{"compound": "monoclinic HfO2", "space_group": "P21/c", "method": "Boltzmann equation in r²SCAN", "coherence fraction κ_C/(κ_P + κ_C) at 300 K from r2SCAN BTE calculations [%]": 2.87, "κ_L,max/κ_L,min at 300 K (r2SCAN, BTE)": 1.34, "300 K lattice thermal conductivity (LTC) in the lowest-κ direction from r2SCAN Boltzmann transport calculations [W/(m K)]": 10.30, "average relative linewidth ⟨Γ/ω⟩ at 300 K from the r2SCAN phonon Boltzmann equation [%]": 1.39, "directionally averaged lattice contribution to the thermal conductivity at 300 K (DFT, r2SCAN) [W/(m K)]": 12.34, "observed": "thermal conductivity = 1.14 W/(m K) (monoclinic)"}
{"compound": "Ba2W3O10", "space_group": "#12", "method": "r2SCAN", "mean atomic volume [Å³/atom]": 13.5}
{"compound": "AgSn4", "space_group": "Ccce", "method": "r2SCAN", "magnetic moment per atom [μB per atom]": 0.00}
{"compound": "V4BC2", "space_group": "Cmcm", "method": "r2SCAN", "incompressibility [GPa]": 274}
{"compound": "Bi8Se9", "space_group": "#166", "method": "r²SCAN+rVV10", "magnetic moment per atom [μB per atom]": 0.00}
{"compound": "ScTi2N2", "space_group": "#166", "method": "r2SCAN", "mean interband contribution to Im ε between 800 and 2500 nm": 23.9, "mean absorption cross section per unit volume of a small sphere in water at wavelengths from 700 to 1350 nm [μm² per μm³]": 6.7, "mean absorption cross section per unit volume of a small sphere in water at wavelengths from 400 to 700 nm [μm² per μm³]": 18.2}
{"compound": "AgMg2GaTe4", "space_group": "#121", "method": "r²SCAN+rVV10", "r2SCAN-BTE phonon thermal conductivity at 300 K, maximised over all directions [W/(m K)]": 2.57}
{"compound": "CdInAlS4", "space_group": "#82", "method": "r²SCAN+rVV10", "mean atomic volume [Å³/atom]": 24.2}
{"compound": "Sc7In3N2", "space_group": "Cmmm", "method": "r2SCAN", "mass per unit volume [g/cm3]": 5.11, "decomposition energy ΔE_d (compound minus competing phases) [meV atom⁻¹]": 34, "atomization energy per atom [eV atom⁻¹]": 4.86, "Fermi-level density of states [per eV per atom]": 0.47}
{"compound": "WRu4Ga3", "space_group": "#229", "method": "rev-vdW-DF2", "ΔH_f [eV atom⁻¹]": -0.22}
{"compound": "Mn2V3O8", "space_group": "#12", "method": "r²SCAN+rVV10", "largest local moment [Bohr magnetons]": 4.00, "saturation magnetization [T]": 0.00, "E(lowest non-FM order) − E(FM) [meV per magnetic atom]": -6}
{"compound": "ordered PbZr0.5Ti0.5O3", "space_group": "#99", "method": "r²SCAN+rVV10", "modulus of elasticity in shear [GPa]": 53, "elastic modulus (E) [GPa]": 139, "observed": "PbZr0.5Ti0.5O3 (alloy): shear modulus = 30 GPa (ceramic, sample possibly porous)"}
{"compound": "CaCdO2", "space_group": "P4/mmm", "method": "r²SCAN0", "magnetic moment per atom [μB per atom]": 0.00}
{"compound": "CsSnS3", "space_group": "P-1", "method": "HSE06", "computed smallest direct gap [eV]": 2.87, "observed": "band gap = 2.44 eV (triclinic)"}
{"compound": "InGeTe", "space_group": "#166", "system": "(0001)-oriented surface", "method": "r²SCAN+rVV10", "ionization potential (IP) [eV]": 5.35}
{"compound": "Hf2CoIn", "space_group": "#12", "method": "r2SCAN", "modulus of elasticity in shear [GPa]": 49, "elastic modulus (E) [GPa]": 129}
{"compound": "InCrTeO6", "space_group": "#150", "method": "HSE06", "computed smallest direct gap [eV]": 3.71, "computed electronic band gap E_g with SOC included [eV]": 3.42}
{"compound": "orthorhombic MgSiN2", "space_group": "Pna21", "method": "HSE06", "computed smallest direct gap [eV]": 6.00, "mass per unit volume [g/cm3]": 3.16, "decomposition energy ΔE_d (compound minus competing phases) [meV atom⁻¹]": -215, "observed": "density = 3140 kg/m³ (ceramic, 300 K); MgSiN2 (Pna21): smallest direct gap = 6.35 eV (film, optical transmittance)"}
{"compound": "ordered Ga0.2Al0.8Sb", "space_group": "#44", "method": "phonons at Γ and the response to a field (r²SCAN)", "static relative permittivity supplied to AMSET": 12.3, "effective polar optical phonon energy ħω_po [meV]": 36}
{"compound": "LiCrBr4", "space_group": "P2/c", "method": "HSE06", "computed VBM–CBM gap [eV]": 2.94}
{"compound": "RaMn2As2", "space_group": "#139", "method": "r2SCAN", "magnetic moment per atom [μB per atom]": 0.00}
{"compound": "Fe4Ni5Zn", "space_group": "#47", "method": "r2SCAN", "modulus of elasticity in shear [GPa]": 83, "elastic modulus (E) [GPa]": 216}
{"compound": "ordered Hf0.75Zr0.25N", "space_group": "#187", "method": "r2SCAN", "mean atomic volume [Å³/atom]": 11.8}
{"compound": "SnVO4", "space_group": "#65", "method": "Boltzmann equation in the hybrid HSE06", "off-diagonal fraction κ_OD/κ_L at 300 K from phonon Boltzmann transport at the HSE06 level [%]": 2.33, "avg. phonon linewidth/frequency (300 K, BTE, HSE06) [%]": 2.05}
{"compound": "hexagonal MnNiGe", "space_group": "P63/mmc", "method": "r2SCAN", "mass per unit volume [g/cm3]": 7.89, "decomposition energy ΔE_d (compound minus competing phases) [meV atom⁻¹]": 39, "atomization energy per atom [eV atom⁻¹]": 4.21, "Fermi-level density of states [per eV per atom]": 0.31}
{"compound": "K3Nb3O6(BO3)2", "space_group": "#157", "method": "r2SCAN", "ΔH_f [eV atom⁻¹]": -2.75}
{"compound": "AgIn3Sb2Te2", "space_group": "#115", "system": "temperature: 300", "method": "Boltzmann equation in the hybrid HSE06", "remark": "k-mesh untested", "direction-averaged lattice thermal conductivity κ_lat at 300 K from the HSE06 phonon BTE [W/(m K)]": 3.44, "lattice thermal conductivity along the least conductive direction at 300 K (BTE, HSE06) [W/(m K)]": 2.35, "ratio of largest to smallest principal lattice thermal conductivity at 300 K from the phonon Boltzmann equation at the HSE06 level": 1.69}
{"compound": "Mg3MoN4", "space_group": "Pmn21", "system": "temperature: 300, mass of: Mg, mass: 65.4", "method": "Boltzmann equation in r²SCAN, with Mg's mass set to 65.4", "average lattice thermal conductivity at 300 K (BTE, r2SCAN) with the atomic mass of one element changed [W/(m K)]": 31.64, "maximum directional κ_L at 300 K from the r2SCAN phonon Boltzmann transport equation with one element's mass modified [W/(m K)]": 33.77, "minimum over directions of the lattice thermal conductivity κ_l at 300 K from r2SCAN Boltzmann transport with mass substitution on one element [W/(m K)]": 28.48, "κ_L,max/κ_L,min at 300 K (r²SCAN, BTE, mass of one element modified)": 1.19, "orientationally averaged lattice thermal conductivity κ_l at 300 K with monoisotopic elements and mass substitution on one species (Peierls–Boltzmann equation, r2SCAN) [W/(m K)]": 34.84, "r²SCAN BTE mode-averaged phonon linewidth normalized by frequency at 300 K with mass substitution on one element [%]": 1.07}
{"compound": "cubic Laves phase HfCr2", "method": "r2SCAN", "incompressibility [GPa]": 63}
{"compound": "NiPdSi2", "space_group": "#26", "method": "r²SCAN+rVV10, from the optical spectrum", "conduction-electron plasma energy [eV]": 5.15}
{"compound": "SrMo3O10", "space_group": "#14", "method": "r²SCANh", "ΔH_f [eV atom⁻¹]": -2.30}
{"compound": "Rb2NaCuF6", "space_group": "#225", "method": "r²SCAN+U", "largest local moment [Bohr magnetons]": 1.23, "saturation magnetization [T]": 0.00, "E(lowest non-FM order) − E(FM) [meV per magnetic atom]": -2}